With r2SCAN, we obtain for trigonal Al<sub>2</sub>BAs<sub>3</sub> (P3m1) (under 3 GPa pressure) a volume of 19.3 Å³ per atom.
Calculations on Cs2TaNbO6 (R3m) with r2SCAN yield a volume of 15.1 Å³ per atom.
With HSE06, we obtain for orthorhombic NbSrNO<sub>2</sub> (Ima2) a volume of 13.4 Å³ per atom.
With HSE06, we obtain for Tl2HSBr (P4mm) a volume of 27.9 Å³ per atom.
With optB88-vdW, we obtain for rhombohedral Rh<sub>3</sub>Lu<sub>2</sub>Ge (R-3m) a volume of 17.3 Å³ per atom.
Calculations on CaO2 (Cmcm) (+1.5% biaxial strain in the (001) plane) with PBEsol yield a volume of 14.2 Å³ per atom.
Calculations on Ge2BiSbSe5 (R3m) with r2SCAN+rVV10 yield a volume of 26.1 Å³ per atom.
With r2SCAN, we obtain for Cu3AsS2Se2 (C2) a volume of 19.7 Å³ per atom.
With HSE06+D3, we obtain for monoclinic ordered W<sub>0.5</sub>Mo<sub>0.5</sub>Se<sub>2</sub> (Cm) a volume of 20.2 Å³ per atom.
Calculations on Mg2HfTiN4 (P2/m) (+1.5% uniaxial strain along [001]) with PBEsol yield a volume of 10.5 Å³ per atom.
As measured, unstrained In2SrO4 (Pnma) has a volume of 13.10 Å³/atom (diffraction). Calculations on orthorhombic In<sub>2</sub>SrO<sub>4</sub> (Pnma) ([001] axis strained uniaxially by +2.4%) with PBEsol yield a volume of 13.3 Å³ per atom.
Calculations on trigonal Al<sub>2</sub>GaN<sub>3</sub> (P3m1) ([0001] axis strained uniaxially by -2%) with r2SCAN yield a volume of 10.6 Å³ per atom.
Calculations on LiTiIrSn (F-43m) with LDA yield a volume of 14.9 Å³ per atom.
Calculations on monoclinic GaAl<sub>2</sub>Cr<sub>6</sub>C<sub>3</sub> (C2/m) with r2SCAN (remark: doubtful) yield a volume of 11.2 Å³ per atom.
Calculations on cubic AgPtY<sub>2</sub> (Fm-3m) with r2SCAN+SOC yield a volume of 22.2 Å³ per atom.
Calculations on trigonal Mo<sub>4</sub>W<sub>3</sub>Nb<sub>2</sub> (P-3m1) with HSE12s yield a volume of 15.9 Å³ per atom.
With HSE06, we obtain for Nb2Ni (Fmmm) a volume of 15.2 Å³ per atom.
Calculations on monoclinic ordered Sb<sub>2</sub>Te<sub>1.25</sub>S<sub>1.75</sub> (Pm) with PET-OMat-S+D3(BJ) (machine-learned potential) yield a volume of 27.5 Å³ per atom.
Calculations on Hg4S2SeTe (P3m1) with r2SCAN yield a volume of 29.2 Å³ per atom.
When Pt3Co (Pm-3m) is measured, the volume is 14.06 Å³/atom (diffraction). With PET-OMat-S (machine-learned potential), we obtain for monoclinic Pt<sub>3</sub>Co (C2/m) a volume of 14.6 Å³ per atom.
In the lab, CdSe (P63mc) shows a volume of 28.05 Å³/atom (diffraction). With r2SCAN, we obtain for cubic CdSe (Fm-3m) a volume of 23.0 Å³ per atom.
Calculations on trigonal BeBaSbH (P3m1) with r2SCAN yield a volume of 21.5 Å³ per atom.
Calculations on triclinic Ge<sub>4</sub>RuP<sub>4</sub> (P1) ((001)-plane biaxial strain: -1.5%) with vdW-DF3-opt2 yield a volume of 17.8 Å³ per atom.
In the lab, unstrained Ti (P63/mmc) shows a volume of 17.66 Å³/atom (diffraction). Calculations on alpha-Ti (P63/mmc) (-0.8% uniaxial strain along [1-100]) with MACE-MPA-0 (machine-learned potential) yield a volume of 17.3 Å³ per atom.